DFT results

According to DFT (PBEsol), the (112̄0) w-InN surface (5.3 Å thick) has an electron affinity of 4.87 eV. When InN (P63mc) is measured, the electron affinity is 5.7 eV.
According to r2SCAN meta-GGA, the (110) surface of Mo (Im-3m) (8.9 Å film) has a work function of 4.66 eV. Experimentally, the (110) surface of Mo (Im-3m) has a work function of 4.95 eV ((110) face).
According to DFT (PBE), a neutral Cu antisite on the S site (next to 2 Cu and 4 Ga) in CuGaS₂ (#123) (32-atom supercell, referenced to the pure elements) (remark: doubtful: it includes the strain energy of another functional's geometry) has a formation energy of 2.13 eV.
According to DFT (PBE), Sb at the Ge position (next to 4 Ge) in ordered Ge₀.₄Si₀.₆ (#12) (sublattice concentration 1/12) has a lattice constant a of 6.888 Å, a lattice constant b of 3.967 Å, a lattice constant c of 16.34 Å, a mean distance from the doped site to its 4 nearest neighbours of 2.641 Å and a change in volume per atom of 1.705 %.
According to PBE+D3(BJ), I at the Se position (site 2 of 2) in epsilon-InSe (sublattice concentration 1/16) (remark: doubtful: the moment doesn't fit the electron count, so bands are partly filled on this k-mesh) has a net spin moment of the cell of 0.555 μB and a largest spin moment on one atom of 0.031 μB.
According to DFT (PBEsol), half-Heusler TiPtGe has a lattice constant a of 5.920 Å, a density of 10.10 g/cm³, a mean distance to the nearest neighbour of 2.563 Å and a mean distance from Ge to its 4 nearest neighbours of 2.563 Å. As measured, TiPtGe (F-43m) has a = 5.935 Å (powder, diffraction).
According to r2SCAN+D3(BJ)-ATM, TiAgAl₂ (#123) has a lowest optical phonon at the zone centre (negative if imaginary) of 100.8 cm⁻¹.
At the DFT (PBE) level, the neutral Au vacancy in PdAu₂ (#139) (supercell of 27 atoms) shows a mean outward shift of the defect site's first shell of neighbours of -0.039 Å and a largest shift of a host atom of 0.048 Å.